DFT results

We ran LDA on MgCdZn4O6 in P3 (+3% biaxial strain in the (0001) plane) and found that its theoretical band gap is 0.88 eV.

We ran MN15 on C₂₈H₁₈N₂O₂ in P2₁/c, monoclinic and found that its theoretical band gap is 2.64 eV. When C28H18N2O2 (P21/c) is measured, the optical gap is 1.7 eV (film, UV-vis absorption edge).

When Mg₂Zr₂Sc in I4/mmm, tetragonal is calculated with LDA, the theoretical band gap is 0.00 eV.

We ran HSEsol on Ta₂TiSi₃C₆ in P3m1, trigonal (+3% (112̄0) biaxial strain) and found that its theoretical band gap is 0.00 eV.

When FeCoNi6 in Cmcm is calculated with HSE06, the theoretical band gap is 0.00 eV.

We ran PBEsol on magnesium boron nitride in P4/mmm, tetragonal (+1.5% (100) biaxial strain) (remark: doubtful: the gap is so narrow that the bands may be crossed or inverted) and found that its theoretical band gap is 0.13 eV.

We ran HSE06 on U₄B₃C₅ in Pmm2, orthorhombic (+3.6% [100] uniaxial strain, lateral dimensions fixed) and found that its theoretical band gap is 0.00 eV.

We ran r2SCAN on ordered Cd₀.₅Zn₀.₅S₀.₅Se₀.₅ in P6₃mc, hexagonal (-1% (101̄0) biaxial strain) and found that its theoretical band gap is 1.67 eV. When Cd0.5Zn0.5S0.5Se0.5 (wurtzite, P63mc) is measured, the band gap is 2.45 eV (film, 300 K, optical transmission).

When CsH₃Zn₂S₂O₁₀ in C2/m, monoclinic is calculated with HSE06, the theoretical band gap is 5.95 eV.

We ran EV93 on Zn₂PtO₄ in Cmmm, orthorhombic and found that its theoretical band gap is 1.62 eV.

When Hf₇Rh₆ in R3̄m, rhombohedral is calculated with vdW-DF, the theoretical band gap is 0.00 eV.

When manganese monogermanide in P6/mmm, hexagonal (ferromagnetic order) is calculated with HSE12s, the theoretical band gap is 0.00 eV. When MnGe (P213) is measured, the band gap is 0 eV (a metal, no gap).

We ran HSE06 on silver aluminium sulfide in Amm2, orthorhombic and found that its theoretical band gap is 0.79 eV. As measured, AgAlS2 (I-42d) has a band gap of 3.13 eV (single crystal, room-temperature gap).

We ran AM05 on La₂Rh₄PtBi₃ in P4̄m2, tetragonal and found that its theoretical band gap is 0.00 eV.

When ordered Sn₁.₇₅Si₀.₂₅C in P3m1, trigonal is calculated with HSE06, the theoretical band gap is 0.00 eV.

We ran MS-PBEl on reidite (ZrSiO4) in I41/a (at 16 GPa) and found that its theoretical band gap is 4.83 eV. In experiments on ZrSiO4 (body-centred tetragonal, I41/amd) at ambient pressure, the band gap is 6.5 eV (approximate experimental value).

We ran LDA on Au₃Cu in P2₁/m, monoclinic and found that its theoretical band gap is 0.00 eV. In experiments on Au3Cu (ordered L1_2, Pm-3m), the band gap is 0 eV (metallic, no gap).

When MgHfN₂ in P3m1, trigonal (-1.5% (112̄0) biaxial strain) is calculated with HSE06, the theoretical band gap is 3.47 eV.

We ran PBEsol on VMoAlGe₃ in Cm, monoclinic (in the VMoSiGe₃ lattice) and found that its theoretical band gap is 0.00 eV.

When KCa₂BiO₅ in Immm, orthorhombic is calculated with DD-PBE0, the theoretical band gap is 3.91 eV.

We ran PBEsol on MnFe₅Al₄ in P4/mmm, tetragonal (remark: doubtful) and found that its theoretical band gap is 0.00 eV.

We ran PBEsol on WTa₂ in P1̄, triclinic and found that its theoretical band gap is 0.00 eV.

We ran HSE06 on H-phase Ti₂AlC (uniaxial [0001] strain of -1%) and found that its theoretical band gap is 0.00 eV. Experiment gives unstrained Ti2AlC (MAX phase, P63/mmc) a band gap of 0 eV (a metal, no gap).

When KGe₆ in Cmcm, orthorhombic is calculated with HSE06, the theoretical band gap is 0.00 eV.

When ordered In₀.₈Ga₀.₂P in I4̄, tetragonal (in the In₄GaAs₅ lattice) is calculated with r2SCAN0, the theoretical band gap is 1.75 eV. As measured, unstrained In0.8Ga0.2P (alloy, F-43m) has a band gap of 1.54 eV (single crystal, 300 K, direct, absorption).

We ran PBEsol+D3 on ordered AlGeTe₀.₇₅S₀.₂₅ in Pm, monoclinic and found that its theoretical band gap is 0.69 eV.

When rosiaite-type nickel antimonate (under 1.5 GPa) is calculated with HSE06, the theoretical band gap is 3.45 eV. Experiment gives NiSb2O6 (tetragonal trirutile, P42/mnm) a band gap of 3.2 eV (powder, nanostructure, UV-vis absorption).

We ran r2SCAN on ZrV₂CrC₄ in R3m, rhombohedral (in the ZrNb₂CrC₄ lattice) (remark: doubtful) and found that its theoretical band gap is 0.00 eV.

We ran rSCAN on W₂MoNi in Fm3̄m, cubic and found that its theoretical band gap is 0.00 eV.

When NbTe2 in P-6m2 (-3% uniaxial strain along [1-100], other dimensions held) is calculated with HISS, the theoretical band gap is 0.00 eV. Experiment gives unstrained NbTe2 (phase not stated) a band gap of 0 eV (metallic, no gap).

When Li₅HCl₄ in I4/mmm, tetragonal (uniaxial [110] strain of +2%) is calculated with PBEsol, the theoretical band gap is 4.49 eV.

We ran DD-r2SCANH on C₂H₄N₂Se₂ in P2₁/c, monoclinic (under 0.5 GPa) and found that its theoretical band gap is 3.46 eV.